Simulation summary

Compound & Symmetry & Case & Theory & Remark & V/N [Å^3/atom] & measured \\
\hline
VHfZrNbO8 & I-4 & at 1.5 GPa & r²SCAN+D3(BJ) & - & 10.6 & - \\
Zr$_{2}$Pb$_{3}$Se$_{7}$ & I4/mmm, tetragonal & - & GGA-PBE & - & 29.1 & - \\
WMoO6 & P4/mmm & at 7.5 GPa & GGA-PBEsol & - & 13.3 & - \\
Ga$_{2}$In$_{4}$PAs$_{5}$ & P3m1, trigonal & - & MACE-MPA-0 (machine-learned potential) & - & 27.2 & - \\
alpha-PbO2-type SnO$_{2}$ & Pbcn, orthorhombic & +2% biaxial strain in the (010) plane & LDA & - & 12.1 & unstrained SnO2 (P42/mnm): volume 11.97 Å³/atom (diffraction) \\
CoCd$_{4}$Se$_{5}$ & R3m, rhombohedral & at 2 GPa & MACE-MPA-0 (machine-learned potential) & - & 26.9 & - \\
Hf2ZrTiO8 & Pmm2 & +1% biaxial strain in the (001) plane & GGA-PBE & - & 20.1 & - \\
InAgS$_{2}$ & I4/mcm, tetragonal & - & WC & - & 20.2 & InAgS2 (R-3m): volume 19.76 Å³/atom (diffraction) \\
Ni$_{3}$SO$_{6}$ & R3, rhombohedral & +1.5% biaxial strain in the (0001) plane & MACE-MPA-0 (machine-learned potential) & not the ground state & 9.6 & - \\
zinc blende MgS & - & - & revPBE & - & 23.6 & MgS (Fm-3m): volume 17.61 Å³/atom (diffraction) \\
CdRbBr$_{3}$ & Pm$\bar{3}$m, cubic & - & GGA-PBEsol & - & 32.5 & - \\
AlGaNP & P3m1, trigonal & -2% biaxial strain in the (10-10) plane & r²SCAN+rVV10 & - & 15.0 & - \\
Zn$_{2}$PH & P$\bar{6}$m2, hexagonal & - & PET-MAD-S 1.6 (machine-learned potential) & - & 16.0 & - \\
cubic HfSrO$_{3}$ & - & at 5 GPa & GGA-PBE & - & 13.9 & - \\
NiPdCoMn & Pmm2, orthorhombic & +3% biaxial strain in the (001) plane & MACE-MPA-0 (machine-learned potential) & - & 13.4 & - \\
Al$_{2}$GaAs$_{3}$ & Imm2, orthorhombic & -1.2% uniaxial strain along [100] & LDA & - & 22.2 & - \\